formula & space group & system & theory & remark & result & experiment \\
\hline
tetragonal copper cadmium germanium selenide & - & -3% (100) biaxial strain & r2SCAN meta-GGA & doubtful: the gap is so narrow that the bands may be crossed or inverted & theoretical band gap 0.12 eV & unstrained Cu2CdGeSe4 (I-42m): band gap = 1.14 eV (powder, external quantum efficiency edge) \\
C8H6N2O2Se4 & P-1 & - & BEEF-vdW & doubtful & hole mass (harmonic mean over directions) 0.852 m_e & - \\
PdCo7 & P-6m2 & -0.5% (10-10) biaxial strain & r2SCAN meta-GGA & - & density of states within about 0.2 eV of the Fermi level 0.759 states/eV per atom; spin polarisation near the Fermi level -67.66 %; largest spin moment on one atom 1.881 μB & - \\
Bi2MoO6 & I-42m & - & PET-OMat-S (machine-learned potential) & - & volume 16.1 Å³ per atom & Bi2MoO6 (Pca21): volume = 13.64 Å³/atom (diffraction) \\
Zr3PbBa2O9 & C2 & - & r2SCAN meta-GGA & - & volume 14.8 Å³ per atom & - \\
PbSnMo6 & P4/mmm & - & HSE06 hybrid DFT & - & lowest optical phonon at the zone centre (negative if imaginary) -126.5 cm⁻¹ & - \\
RuTiZrPb3O9 & Amm2 & +1.2% (100) biaxial strain & DFT (PBEsol) & - & density of states within about 0.4 eV of the Fermi level 0.227 states/eV per atom; spin polarisation near the Fermi level -28.12 %; largest spin moment on one atom 1.003 μB; energy relative to the unstrained cell 2.701 meV/atom; mean in-plane stress, positive in tension 2.561 GPa & - \\
cesium tribromocuprate(II) & I4/mmm & +2.4% uniaxial strain parallel to [001] & HSE06 hybrid DFT & - & mean transverse strain -0.322 % & - \\